Hg4ZnSe5 (R3m)
functional: DFT (r2SCAN)
formation energy: -0.35 eV/atom

MgTi2N3 (P-3m1, No. 164)
functional: DFT (r2SCAN)
formation energy: -1.70 eV/atom

MoB (I4_1/amd, No. 141)
functional: DFT (r2SCAN)
formation energy: -0.53 eV/atom
measured: formation enthalpy -103.9 kJ/mol (powder, 298 K)

PdAg7 (Fm-3m, No. 225)
functional: DFT (r2SCAN)
formation energy: -0.04 eV/atom

ZrCu4Ag (F-43m, No. 216)
functional: DFT (r2SCAN)
formation energy: -0.16 eV/atom

ordered InSb0.5As0.5 (P-4m2, No. 115)
functional: HSEsol
formation energy: -0.25 eV/atom

CaRu2Ge2 (I4/mmm, No. 139)
functional: DFT (r2SCAN)
formation energy: -0.56 eV/atom

Pb(HCO2)2 (P2_12_12_1, No. 19)
functional: r²SCAN+rVV10
formation energy: -1.07 eV/atom